(101)-oriented L10 NiFe surface in P4/mmm / r2SCAN meta-GGA / γ_surf 2.34 J/m²
tetragonal Pd5Hf3 in P4/mmm / r2SCAN+rVV10 / E_f -0.81 eV/atom
Li2PbGeS4 in I-42m / AMSET without the carriers' screening of phonons (r2SCAN's bands fitted to HSE06's, with spin-orbit coupling) / μe (AMSET, 600 K) 10 cm² V⁻¹ s⁻¹ / AMSET-calculated power factor (PF) at 600 K, maximised over electron concentration 4.1 μW/(cm K²) / thermoelectric power from AMSET for 10¹⁹ electrons/cm³ at 600 K -342 μV/K / maximum figure of merit zT under electron doping at 600 K using an assumed lattice thermal conductivity 0.21 / electron mobility μe at 600 K along the second-highest-mobility axis (AMSET) 12 cm² V⁻¹ s⁻¹ / polar optical phonon scattering rate of electrons in the pure crystal at 600 K 402.7 per ps
cubic PbY3C in Pm-3m / r2SCAN meta-GGA / V/N 23.6 Å³/atom
rhombohedral Sc2CO in R-3m / r2SCAN+rVV10 / bulk modulus K 176 GPa
Ga4SiO8 in C2/m, (20-1) surface / r2SCAN meta-GGA / γ_surf 0.97 J/m²
cubic PdAsS in P2_13 / r2SCAN meta-GGA / V/N 17.9 Å³/atom; vs experiment: volume 17.56 Å³/atom (diffraction)
orthorhombic Au2BaGeSe4 in C222_1 / HSE06 hybrid DFT / theoretical direct gap Eg^dir 1.30 eV